Computed values

- body-centered cubic gold: PBEsol cell volume per atom 17.0 Å³/atom [measured: Au (Fm-3m): volume 16.96 Å³/atom (diffraction)]
- MgSr (space group Pm-3m): PBEsol cell volume per atom 35.2 Å³/atom
- Pt (space group Fm-3m), +1.2% biaxial strain in the (001) plane: GFN1-xTB (tight binding) cell volume per atom 17.3 Å³/atom [measured: unstrained Pt (Fm-3m): volume 15.09 Å³/atom (diffraction)]
- 2H-copper gallium oxide: WC cell volume per atom 11.2 Å³/atom [measured: CuGaO2 (R-3m): volume 11.32 Å³/atom (diffraction)]
- Ca3Pb (space group Pm-3m): PBE cell volume per atom 32.8 Å³/atom
- Ge1 Si2 Sn1 (space group P-4m2): PBE cell volume per atom 24.9 Å³/atom
- Al1 Ga1 P2 (space group P3m1), ε_[0001] = -1%, uniaxial: PBE cell volume per atom 20.8 Å³/atom
- Mo3 Ti1 (space group Cmmm): r²SCAN cell volume per atom 15.7 Å³/atom
- CuAu-ordered Ga2AsP: GFN1-xTB (tight binding) cell volume per atom 23.2 Å³/atom
- perovskite potassium tantalate, (001)-plane biaxial strain: +2%: LAK cell volume per atom 13.3 Å³/atom [measured: unstrained KTaO3 (Pm-3m): volume 12.69 Å³/atom (298 K, diffraction)]
- hcp rhenium (space group P63/mmc): r²SCAN cell volume per atom 14.7 Å³/atom [measured: volume 14.71 Å³/atom (diffraction)]
- L12 Zr3Al: revPBE cell volume per atom 21.3 Å³/atom [measured: volume 21.18 Å³/atom (diffraction)]